Calculated properties

1. potassium arsenide (K3As) in #194: PET-OMAD-S (machine-learned potential) (remark: without LO-TO splitting) highest zone-center phonon frequency 137 cm⁻¹
2. NbMo in #11: r2SCAN lowest optical phonon at the zone centre (negative if imaginary) 180.7 cm⁻¹
3. AlNbCO in #156: AM05 density of states within about 0.2 eV of the Fermi level 0.205 states/eV per atom, mean Fermi velocity 3.763 10⁵ m/s
4. Li3As in P63/mmc, on the lattice of Li3P: PBE+D3(BJ) hole mass (harmonic mean over directions) 0.553 m_e
5. AgNCO in #160: PBEsol mean electron effective mass 0.70 electron masses
6. perovskite potassium magnesium fluoride in #221: vdW-DF-cx lowest optical phonon at the zone centre (negative if imaginary) 150.5 cm⁻¹
7. delafossite CuGaO2 in R-3m, at 20 GPa: LDA volume 10 Å³ per atom [observed: CuGaO2 (R-3m) at ambient pressure: volume = 11.32 Å³/atom (diffraction)]
8. CsO3Cl in #160: GW (G0W0@PBE) (remark: doubtful: the step to a band edge, which was taken from another method's bands, may not hold here) calculated smallest direct gap 8.747 eV
9. HfRuPdSi2 in #119: PBE density of states within about 0.2 eV of the Fermi level 0.420 states/eV per atom
10. ZrScN2 in P4/mmm, 1 + 1 superlattice: r2SCAN formation energy -2.1 eV per atom
11. zinc-blende cadmium telluride in #216: PBE+D3(BJ)+SOC hole mass (harmonic mean over directions) 0.094 m_e [observed: hole mass = 0.66 m_e (zincblende)]
12. cubic boron arsenide in #216: PBE+D3(BJ) volume 14 Å³ per atom [observed: volume = 13.63 Å³/atom (diffraction)]
13. K3OI in #221, at a pressure of 6 GPa: PBEsol lowest optical phonon at the zone centre (negative if imaginary) 86.01 cm⁻¹, mean lattice thermal conductivity at 300 K 1.910 W/(m K), mean lattice thermal conductivity at 300 K with a single isotope of each element 1.919 W/(m K)
14. B2 potassium iodide: PBEsol bulk modulus 15 GPa [observed: bulk modulus = 10.1 GPa (CsCl structure, high-pressure phase, equation-of-state fit extrapolated to zero pressure, high-pressure X-ray diffraction)]
15. CaCu5-type YCu5: AM05 formation energy -0.2 eV per atom
16. AgCoO2 in P63/mmc, on the lattice of AgInO2: PBEsol mean distance to the nearest neighbour 2.132 Å, mean distance from the Co site to its 6 nearest neighbours 2.091 Å
17. B4PN3 in Cm: PBE (remark: doubtful: it includes the strain energy of another functional's geometry) energy of mixing from BN and BP in the P63mc structure 471.8 meV/atom
18. AuGa2 in #225: WC volume 19 Å³ per atom [observed: volume = 18.57 Å³/atom (diffraction)]
19. HfSiC2 in #156, uniaxial strain ε = +2% along [1-100]: rSCAN hole mass (harmonic mean over directions) 1.980 m_e, energy relative to the unstrained cell 3.515 meV/atom, uniaxial stress, positive in tension 4.345 GPa
20. InGa3As4 in P-4m2: PET-OMAD-S (machine-learned potential) shear modulus (Hill average) 31.79 GPa, Young's modulus (Hill average) 81.14 GPa, elastic constant C11 109.1 GPa, elastic constant C12 25.24 GPa, elastic constant C13 46.52 GPa, elastic constant C33 89.21 GPa
21. A15 V3Pt in #223: LAK density of states within about 0.2 eV of the Fermi level 1.230 states/eV per atom
22. SrTl in #221: LDA density of states within about 0.2 eV of the Fermi level 0.568 states/eV per atom, mean Fermi velocity 7.658 10⁵ m/s
23. CdI2-type palladium ditelluride, uniaxial strain ε = -1.5% along [11-20]: PBEsol calculated band gap 0.0 eV [observed: unstrained PdTe2 (C6, P-3m1): band gap = 0 eV (a metal, no gap)]
24. AlB2-type zirconium diboride in #191, at a pressure of 5 GPa: PBEsol resistivity times mean free path, ρλ (along c) 24.04 10⁻¹⁶ Ω m²
25. InAl2As3 in #156, in the unit cell of GaAl2As3: PBE+D3(BJ) calculated smallest direct gap 1.228 eV
26. Pt2Ga3 in P-3m1: PBEsol resistivity from phonons at 300 K (in the basal plane) 12.93 μΩ cm, resistivity from phonons at 300 K (along c) 26.11 μΩ cm, electron-phonon coupling constant λ 0.360, electrons' mean free path at 300 K 11.67 nm
27. rhodium disulfide (RhS2) in #136: vdW-DF-cx density of states within about 0.2 eV of the Fermi level 1.213 states/eV per atom
28. hexagonal lanthanum oxysulfide, at a pressure of 16 GPa: PBEsol+D3 volume 17 Å³ per atom [observed: La2O2S (P-3m1) at ambient pressure: volume = 19.70 Å³/atom (diffraction)]
29. marcasite-type ruthenium diarsenide: PBEsol calculated band gap 0.5 eV [observed: optical gap = 0.8 eV (300 K, direct, approximate)]
30. Li2AuSn in F-43m, at 8 GPa: PET-OMAD-S (machine-learned potential) bulk modulus 101 GPa
31. Ga2AlAs3 in P3m1: PET-OMAD-S (machine-learned potential) elastic Debye temperature 325.6 K
32. ordered Ge0.25Si0.75 in #156, (0001) in-plane biaxial strain of -0.8%: Tersoff (force field) energy relative to the unstrained cell 1.733 meV/atom, mean in-plane stress, positive in tension -1.698 GPa